DFT results

Q: What does r2SCAN+SOC give for the Mg-In compound MgIn2 (P-62m)?
A: The mean atomic volume is 24.3 A^3/atom.

Q: What does HSE06 give for BeZn2SeTe2 (Imm2)?
A: The mean atomic volume is 24.6 A^3/atom.

Task: estimate the MS1 result for the Nb-Rh-Zn compound NbRh2Zn (Fmmm).
Answer: mean atomic volume 14.4 A^3/atom

Task: estimate the PET-MAD-S 1.6 (machine-learned potential) result for Be4Zn4S5Se3 (P3m1).
Answer: mean atomic volume 18.1 A^3/atom

Q: What does r2SCAN+SOC give for the titanium lithium boride TiLiB (Cmcm)?
A: The mean atomic volume is 13.4 A^3/atom.

Q: What does PBEsol give for InAl2P2Sb (Cm)?
A: The mean atomic volume is 24.6 A^3/atom.

Task: estimate the HSE06 result for MgBi4O8 (P-1).
Answer: mean atomic volume 15.3 A^3/atom

Task: estimate the r2SCAN result for the Pb-Sn compound Pb7Sn3 (C2/m) ((001)-plane biaxial strain: +2%).
Answer: mean atomic volume 30.7 A^3/atom

Q: What does LDA give for Hf3TeSe8 (R-3m)?
A: The mean atomic volume is 25.0 A^3/atom.

Q: What does PBEsol give for NbAu5 (Cmmm) (-1.6% uniaxial strain along [001])?
A: The mean atomic volume is 17.1 A^3/atom.

Task: estimate the PBEsol+D3 result for wurtzite silicon carbide.
Answer: mean atomic volume 10.3 A^3/atom
In the lab, it shows a volume of 10.34 Å³/atom (diffraction).

Q: What does PET-OMAD-S (machine-learned potential) give for Hg3ZnSTe3 (R3m)?
A: The mean atomic volume is 30.3 A^3/atom.

Task: estimate the PBEsol result for niobium arsenide (I41md).
Answer: mean atomic volume 17.1 A^3/atom
In the lab, it shows a volume of 17.39 Å³/atom (diffraction).

Q: What does CHGNet 0.3.0 (machine-learned potential) give for In5Ga2Sb3As4 (R3m)?
A: The mean atomic volume is 30.4 A^3/atom.

Task: estimate the PBEsol result for the V-Ru-Pt-Au compound VRuPtAu (Pmmm).
Answer: mean atomic volume 14.5 A^3/atom

Q: What does LDA give for the cesium yttrium cadmium chloride CsYCdCl6 (P312)?
A: The mean atomic volume is 32.0 A^3/atom.

Task: estimate the vdW-DF2 result for TiPtCu (P4/nmm).
Answer: mean atomic volume 16.1 A^3/atom

Q: What does r2SCAN give for iridium oxide (P42/mnm) (uniaxial [001] strain of +1.5%)?
A: The mean atomic volume is 10.7 A^3/atom.
Experimentally, unstrained IrO2 (P42/mnm) has a volume of 10.68 Å³/atom (diffraction).

Task: estimate the HSE12s result for Pt2Mo-type VNi2 (Immm) (uniaxial [001] strain of +3%).
Answer: mean atomic volume 11.0 A^3/atom
As measured, unstrained VNi2 (Immm) has a volume of 11.57 Å³/atom (diffraction).

Q: What does PBEsol give for Y2Rh4GaB3C2 (Amm2)?
A: The mean atomic volume is 13.2 A^3/atom.

Task: estimate the r2SCAN result for CdZn3S3Te (Cm).
Answer: mean atomic volume 23.1 A^3/atom

Task: estimate the r2SCAN result for the Ni-Nb-W-Al compound Ni4NbWAl6 (C2/m).
Answer: mean atomic volume 13.3 A^3/atom

Task: estimate the HSE06 result for the Ti-Ru-Cu compound Ti4RuCu (P4/mmm).
Answer: mean atomic volume 15.3 A^3/atom

Task: estimate the LDA result for Ag2B2SeTe3 (C2) ((001)-plane biaxial strain: +1.5%).
Answer: mean atomic volume 21.9 A^3/atom

Task: estimate the LDA result for CuAu-type copper indium diselenide.
Answer: mean atomic volume 24.1 A^3/atom
Experimentally, CuInSe2 (I-42d) has a volume of 24.30 Å³/atom (293 K, diffraction).

Q: What does vdW-DF3-opt2 give for Gd2S3-type scandium oxide (Pnma)?
A: The mean atomic volume is 10.3 A^3/atom.
Experimentally, Sc2O3 (Ia-3) has a volume of 11.80 Å³/atom (diffraction).

Task: estimate the r2SCAN result for the Ta-Al-Sn compound Ta2AlSn3 (Fmm2).
Answer: mean atomic volume 22.1 A^3/atom

Task: estimate the HSE06 result for the indium scandium aluminum antimonide In3ScAl2Sb6 (Pmm2).
Answer: mean atomic volume 33.2 A^3/atom

Q: What does PBEsol give for aluminum vanadate (F-43m)?
A: The mean atomic volume is 21.0 A^3/atom.

Task: estimate the SevenNet-0+D3(BJ) (machine-learned potential) result for rhombohedral potassium niobate ((0001)-plane biaxial strain: +2%).
Answer: mean atomic volume 13.7 A^3/atom
When unstrained KNbO3 (P4mm) is measured, the volume is 12.98 Å³/atom (diffraction).

Task: estimate the LDA result for the titanium manganese telluride TiMnTe4 (P-3m1).
Answer: mean atomic volume 24.8 A^3/atom

Q: What does PET-OMat-S (machine-learned potential) give for dicalcium cuprate (Immm) (uniaxial [100] strain of -3%)?
A: The mean atomic volume is 12.5 A^3/atom.
Experiment gives unstrained Ca2CuO3 (Immm) a volume of 12.56 Å³/atom (diffraction).